## vulcanite CuTe, Bi_Te, 6.25% Bi doping
PBE+D3 results
density of states within about 0.4 eV of the Fermi level: 0.371 states/eV per atom

## hexagonal TiMoS₄ (space group P6̄m2), Sc_Ti, 1 out of 4
LDA results
density of states within about 0.4 eV of the Fermi level: 0.181 states/eV per atom

## tetragonal MoWPt₃Au₃ (space group I4mm)
LDA results
density of states within about 0.4 eV of the Fermi level: 1.494 states/eV per atom

## tetragonal Co₂B (space group I4/mcm)
WC results
density of states within about 0.4 eV of the Fermi level: 1.067 states/eV per atom
spin polarisation near the Fermi level: -44.67 %
largest spin moment on one atom: 0.881 μB
measured: ordered moment = 0.8 μB (tetragonal CuAl2-type, for Co)

## trigonal GeSi₅C₅Sn (space group P3m1)
GGA-PBE results
density of states within about 0.4 eV of the Fermi level: 0.122 states/eV per atom

## orthorhombic Pt₅Ga₃ (space group Cmmm), Vac_Pt[0] (next to 6 Ga and 6 Pt), supercell size: 32 atoms
GGA-PBEsol results
density of states within about 0.4 eV of the Fermi level: 0.322 states/eV per atom

## monoclinic Zr₂Nb₃SiCN₃ (space group Cm)
GGA-PBEsol results
density of states within about 0.4 eV of the Fermi level: 0.380 states/eV per atom

## tetragonal AlFeCo₂ (space group P4/mmm)
GGA-PBE results
density of states within about 0.4 eV of the Fermi level: 0.481 states/eV per atom
spin polarisation near the Fermi level: -1.87 %
largest spin moment on one atom: 2.768 μB
measured: CoFe0.5Al0.5 (Pm-3m): ordered moment = 2.68 μB (film, 10 nm, for Fe, 300 K, XMCD sum rules)

## orthorhombic Ta₂CN (space group Pmma)
RPBE results
density of states within about 0.4 eV of the Fermi level: 0.433 states/eV per atom

## rhombohedral HfTa₄C₅ (space group R3̄m), N_C (site 1 of 3), 20% N doping
r²SCAN+rVV10 results
density of states within about 0.4 eV of the Fermi level: 0.267 states/eV per atom

## monoclinic Pt₉AuHg₂P₂ (space group Cm), near configuration
GGA-PBEsol results
density of states within about 0.4 eV of the Fermi level: 0.356 states/eV per atom
interaction energy of the pair (negative for attraction): 0.426 eV

## hexagonal TaMoS₂Se₂ (space group P6̄m2), Vac_Mo[0], supercell size: 24 atoms
rev-vdW-DF2 results
density of states within about 0.4 eV of the Fermi level: 0.670 states/eV per atom

## Zr2InC MAX phase (space group P63/mmc), neutral B interstitial, 32-atom cell
LDA results
density of states within about 0.4 eV of the Fermi level: 0.348 states/eV per atom

## monoclinic ordered Si₂.₅Ge₁.₅C (space group Cm), Sb_Si (site 3 of 5), 1 out of 15
GGA-PBE results
density of states within about 0.4 eV of the Fermi level: 0.183 states/eV per atom

## rhombohedral Ti₄NbAl₂C₃ (space group R3m), vanadium atom occupying a Ti lattice site (site 3 of 4), 6.25% V doping
GGA-PBE results
density of states within about 0.4 eV of the Fermi level: 0.343 states/eV per atom

## monoclinic Hf₂Zr₃CN₄ (space group Cm), Vac_Zr[0] (site 1 of 3), supercell size: 30 atoms
GGA-PBEsol results
density of states within about 0.4 eV of the Fermi level: 0.254 states/eV per atom